At the DFT-PBEsol level, LiNbO3-type TaLiO3 (-0.8% strain applied along the [0001] axis) shows a calculated direct band gap of 3.845 eV. In the lab, unstrained TaLiO3 (R3c) shows a smallest direct gap of 4.9 eV (298 K).
According to DFT-PBEsol, InSc5N6 (P-3m1) has a calculated direct band gap of 1.198 eV.
According to PBE+D3(BJ), AlInSb2 (F-43m) has a calculated direct band gap of 0.520 eV.
According to LDA (VWN), 2H-AlCuO2 (P6_3/mmc) has a calculated direct band gap of 2.541 eV.
According to DFT-PBE, rosiaite-type PbSb2O6 (under an applied pressure of 3 GPa) has a calculated direct band gap of 2.319 eV.
At the DFT-PBEsol level, VTaK2O6 (Amm2) shows a calculated direct band gap of 2.357 eV.
At the GW (G₀W₀@PBE) level, CuAu-ordered AlGaN2 shows a calculated direct band gap of 4.310 eV.
According to PBE+D3(BJ), high quartz (SiO2) ((11-20) in-plane biaxial strain of +1%) has a calculated direct band gap of 5.784 eV. When unstrained SiO2 (P42/mnm) is measured, the optical gap is 8.75 eV (single crystal, 290 K, optical absorption threshold).